Calculated properties

crystal	space group	system	measured	functional	remark	result
Mg2SnS2Te	No. 139	-	-	HSE06	doubtful: the gap is so narrow that the bands may be crossed or inverted	calculated minimum direct energy gap 0.268 eV
Cu2HgSiSeTe3	Cm	+2% biaxial strain in the (100) plane	-	HSE06	-	calculated minimum direct energy gap 0.623 eV
In3Ga4P6As	No. 8	-1.5% biaxial strain in the (100) plane	-	PBEsol	-	calculated minimum direct energy gap 0.958 eV
C4H5IN2O	No. 2	-	-	HSE06+D3(BJ)	-	calculated minimum direct energy gap 4.837 eV; hole effective mass (harmonic mean over directions) 2.960 m_0
B1 yttrium nitride	-	+1.6% biaxial strain in the (110) plane	unstrained YN (Fm-3m): smallest direct gap = 1.45 eV (powder, optical absorption edge)	revM06	-	calculated minimum direct energy gap 3.247 eV; E(ε) − E(0) 8.740 meV/atom; average of the two in-plane principal stresses (tension taken as positive) 6.039 GPa
KTlCdSnS4	I222	-	-	TPSSh	-	calculated minimum direct energy gap 3.398 eV
rhombohedral perovskite lanthanum chromite	-	+3% biaxial strain in the (10-10) plane	unstrained LaCrO3 (Pnma): ordered moment = 2.45 μB (for Cr, 4.2 K); unstrained LaCrO3 (orthorhombic, Pnma): optical gap = 3.4 eV (optical measurement)	HSE06	-	calculated minimum direct energy gap 4.379 eV; maximum spin magnetic moment on a single atom 2.818 Bohr magnetons
CaAl2S4	I422	+1.6% uniaxial strain along [100], other dimensions held	unstrained CaAl2S4 (Fddd): band gap = 4.63 eV (single crystal, 300 K, optical energy gap)	r²SCAN	-	calculated minimum direct energy gap 4.179 eV
Ca4N2HCl	No. 166	-	-	GW (G0W0 from r²SCAN)	-	calculated minimum direct energy gap 3.472 eV
Cu4Zr2Te5S	No. 8	-	-	GW (G0W0 from r²SCAN)	-	calculated minimum direct energy gap 0.788 eV
CsMgBiBr6	P-31c	-	-	HSE06	-	calculated minimum direct energy gap 4.544 eV; hole effective mass (harmonic mean over directions) 7.285 m_0
InAl3PAs3	No. 156	-	-	MS-B86bl	-	calculated minimum direct energy gap 1.387 eV